Calculated properties

Calculations on TiHf$_{29}$O$_{32}$N$_{18}$ (Cm, no. 8) with r2SCAN yield an energy of formation of -3.02 eV/atom.
Calculations on Sc3SeS (P4/nmm) with r2SCAN+D4 yield an energy of formation of -1.54 eV/atom.
With r2SCAN+rVV10, we obtain for AlGa$_2$Se$_2$S$_2$ (P6$_3$/mmc, no. 194) an energy of formation of -0.87 eV/atom.
With r2SCAN, we obtain for MoGa3Al (R-3m) an energy of formation of -0.15 eV/atom.
With r2SCAN+rVV10, we obtain for CuPS3 (P42/mnm) an energy of formation of -0.13 eV/atom.
With r2SCAN+rVV10, we obtain for IrN3F2 (Fdd2) an energy of formation of -0.68 eV/atom.
With r2SCAN, we obtain for Ag$_2$Y$_7$CaGeSi$_6$As$_3$ (R3m, no. 160) an energy of formation of -0.99 eV/atom.
Calculations on magnesium nickel rhodium oxide (Mg$_8$Ni$_{15}$RhO$_{24}$) (Cm, no. 8) with r2SCAN+U yield an energy of formation of -1.77 eV/atom.
With r2SCAN, we obtain for Be$_5$CN$_2$ (P6$_3$mc, no. 186) an energy of formation of -0.78 eV/atom.
With r2SCAN+rVV10, we obtain for InGaAs2 (Pca21) an energy of formation of -0.39 eV/atom.
With r2SCAN, we obtain for BaSbF7 (P-1) an energy of formation of -3.14 eV/atom.
With r2SCAN, we obtain for B$_2$AsP (P$\bar{4}$m2, no. 115) an energy of formation of -0.28 eV/atom.
Calculations on Ag$_7$CmV$_7$MoO$_8$F$_{32}$ (P1, no. 1) with r2SCAN yield an energy of formation of -2.58 eV/atom.
With r2SCAN, we obtain for the Hf-Au compound HfAu (P4/nmm, no. 129) an energy of formation of -0.58 eV/atom.
With r2SCAN, we obtain for NiPtAl (P-62m) an energy of formation of -0.68 eV/atom.
Calculations on GeO$_2$ (Pm, no. 6) with r2SCAN yield an energy of formation of -1.74 eV/atom. When GeO2 (P3221) is measured, the formation enthalpy is -554.6 kJ/mol (powder, 298 K, fluorine combustion calorimetry).
Calculations on Sr3NiCu2 (Cmcm) with r2SCAN yield an energy of formation of 0.00 eV/atom.
With r2SCAN, we obtain for AlGa$_3$CaSr$_3$Li$_4$N$_8$ (P$\bar{1}$, no. 2) an energy of formation of -0.85 eV/atom.
With HSE06, we obtain for the Zr-Ir-Al compound ZrIrAl (Pnma, no. 62) an energy of formation of -1.09 eV/atom.
With r2SCAN, we obtain for chromium tantalum sulfide (CrTa$_5$S$_4$) (Aem2, no. 39) an energy of formation of -0.74 eV/atom.
Calculations on LiSbTe$_2$ (R$\bar{3}$m, no. 166) with r2SCAN+rVV10 yield an energy of formation of -0.50 eV/atom.
With r2SCAN, we obtain for half-Heusler PdYSb an energy of formation of -1.24 eV/atom.
With r2SCAN, we obtain for In$_4$SiS$_8$ (F$\bar{4}$3m, no. 216) an energy of formation of -0.61 eV/atom.
With r2SCAN, we obtain for Ti3RuO8 (Immm) an energy of formation of -2.75 eV/atom.